Calculated properties

DFT-PBE run on ZrTaCN [No. 160] (remark: doubtful: it includes the strain energy of another functional's geometry) finished: ΔH_f = -1.17 eV atom⁻¹
DFT-PBE run on MnFeNi₂ [No. 139] finished: magnetic moment = 1.84 μB per atom
DFT-PBE run on ZrTi2VSi2Ge2 [Pmm2], 1 + 1 superlattice finished: ΔH_f = -0.42 eV atom⁻¹
r²SCAN+D3(BJ) run on ScSbTe3, sheet, two layers, turned 180°, Te over a deeper Te finished: interlayer binding energy of the bilayer = 0.289 J m-2
DFT (LDA) run on chalcopyrite copper aluminum selenide (remark: doubtful: it includes the strain energy of another functional's geometry) finished: ΔH_f = -0.60 eV atom⁻¹
PBE+D3 run on Cu2ZnSnSe2S2 [P-4], 2 + 2 superlattice finished: calculated band gap = 0.00 eV
SCAN run on TiTa₂VC₂ [No. 6] (remark: doubtful: it includes the strain energy of another functional's geometry) finished: ΔH_f = -0.63 eV atom⁻¹
DFT (LDA) run on ordered GeS₀.₅Te₀.₅ [No. 8] (remark: doubtful) finished: directional harmonic mean hole mass ⟨1/m_h*⟩⁻¹ = 0.070 m_e
DFT-PBEsol run on MnNi₃Al₂Zn₂ [No. 99], 2:2 superlattice finished: density = 7.254 g/cm3, nearest-neighbor distance averaged over all atoms = 2.476 angstrom, lattice parameter along the a axis = 2.795 angstrom, unit-cell parameter c = 12.18 angstrom, average distance from Al to its 8 nearest neighbors = 2.492 angstrom, average distance from Zn to its 8 nearest neighbors = 2.499 angstrom
BLYP run on Ti₂CoCu [No. 129] (remark: doubtful: it includes the strain energy of another functional's geometry) finished: ΔH_f = -0.15 eV atom⁻¹
DFT-PBE run on caesium calcium chloride [No. 194] finished: calculated band gap = 4.97 eV
rSCAN run on InAl₂PAs₂ [No. 44] finished: calculated band gap = 1.79 eV
SevenNet-l3i5 (machine-learned potential) run on ordered WGe₀.₂₅Si₁.₇₅ [No. 44] finished: isotropic shear modulus μ (Hill approximation) = 97.48 GPa, VRH-averaged elastic modulus E = 254.4 GPa, Poisson's ratio (Hill) = 0.305, longitudinal wave speed c_L in a polycrystal = 5.900 km/s, S-wave velocity of the polycrystalline material = 3.125 km/s, θ_D from the mean sound velocity = 432.2 K
DFT (LDA) run on WMoSe₂S₂ [No. 187], 2:2 superlattice finished: directional harmonic mean hole mass ⟨1/m_h*⟩⁻¹ = 0.735 m_e
PW91 run on CrSiMo2N4 [P-6m2], 1 + 1 superlattice finished: calculated band gap = 0.00 eV
MACE-MPA-0 (machine-learned potential) run on WMoNi6 [P-6m2] finished: bulk modulus B_0 = 210 GPa
EAM (force field) run on AuCuPd [No. 13], 2:2 superlattice finished: cell volume per atom = 14.7 A^3/atom
optB88-vdW run on InGaSeTe, nanosheet, two monolayers in the same orientation, tellurium above indium (remark: doubtful) finished: E_vac − E_CBM = 4.94 eV
DFT-HSE06 run on In2AsSb [P-4m2] finished: calculated band gap = 0.00 eV; vs measured: InAs0.50Sb0.50 (alloy, zinc blende, F-43m): band gap 0.11 eV (film, 5 K, magneto-infrared transmission)
DFT-PBEsol run on NiPd [No. 129], 2:2 superlattice finished: ΔH_f = 0.02 eV atom⁻¹
DFT-PBE run on YLuO₃ [No. 164], 2:2 superlattice finished: calculated band gap = 4.22 eV
PET-OMat-S (machine-learned potential) run on MnCoPt₃Ni₃ [No. 47], 2:2 superlattice finished: ΔH_f = -0.17 eV atom⁻¹
revPBE+D3(BJ) run on SnGePAs [No. 8] finished: average DOS within approximately ±0.4 eV of the Fermi level = 0.267 states/eV per atom
TPSS run on NbSiC₂ [No. 186] finished: calculated band gap = 0.00 eV